DFT results

Hf2Ti3Mo3N8 in Pm by PET-MAD-S 1.6 (machine-learned potential) → bulk modulus 270 GPa
orthorhombic BiNbO6Pb2 in Amm2, (010) biaxial strain, ε = -2% by optB86b-vdW → hole mass (harmonic mean over directions) 0.670 m_e
orthorhombic Al3AsSb2 in Imm2, (001) biaxial strain, ε = +0.8% by HSE06@PBE → calculated band gap 1.6 eV
tetragonal ordered AgIn0.5Ga0.5Se2 in I-4, (110) biaxial strain, ε = +1.2% by PBEsol → lattice constant c 11.66 Å, density 5.687 g/cm³, mean distance to the nearest neighbour 2.508 Å, shortest distance from Ga to its first shell of neighbours 2.444 Å, longest distance from Ga to its first shell of neighbours 2.451 Å, strain normal to the (110) plane -1.198 %
NbMoNi6 in P-6m2 by MACE-MPA-0 (machine-learned potential) (remark: without LO-TO splitting) → highest zone-center phonon frequency 236 cm-1
hexagonal CF5Y3 in P-62m, external pressure of 6 GPa by GW (G₀W₀@PBE) → calculated smallest direct gap 2.000 eV
monoclinic lanthanum yttrium oxide in C2/m by PBEsol → volume 15 Å³/atom
B2 CoGa in Pm-3m, -2.4% uniaxial strain along [110] by PBE → density 8.971 g/cm³, mean distance to the nearest neighbour 2.482 Å, shortest distance from Ga to its first shell of neighbours 2.482 Å, longest distance from Ga to its first shell of neighbours 2.504 Å, mean transverse strain 1.006 %
rhombohedral C5Si3Ti2 in R3m, +1.6% [1-100] uniaxial strain, lateral dimensions fixed by PBEsol → energy relative to the unstrained cell 3.216 meV/atom, uniaxial stress, positive in tension 5.736 GPa
paraelectric LN, (0001) biaxial strain, ε = +1.5% by PBE → volume 11 Å³/atom; vs experiment: unstrained LiNbO3 (R-3c): volume 10.29 Å³/atom (diffraction)
tetragonal ordered Hf0.5Zr0.5C in P4/mmm by PBE → elastic constant C33 480.0 GPa, elastic constant C44 161.4 GPa, Poisson's ratio (Hill average) 0.201, longitudinal speed of sound in a polycrystal 6.927 km/s, transverse speed of sound in a polycrystal 4.238 km/s, elastic Debye temperature 595.4 K
trigonal IKMgNiO6 in P312 by HSEsol → largest spin moment on one atom 1.690 μB
rhombohedral CGe4PbSi4 in R3m, external pressure of 2 GPa by rev-vdW-DF2 → change in volume -3.423 %
hexagonal ordered VW0.5Mo0.5Te4 in P-6m2 by LDA (remark: doubtful: it includes the strain energy of another functional's geometry) → formation energy -0.2 eV/atom
monoclinic ordered PbSe0.875Te0.125 in C2/m by r2SCAN → calculated band gap 0.6 eV
trigonal CO4Sn in P321 by r2SCAN → density 3.710 g/cm³, mean distance to the nearest neighbour 1.611 Å, lattice constant a 4.648 Å, lattice constant c 9.314 Å, mean distance from the C site to its 4 nearest neighbours 1.448 Å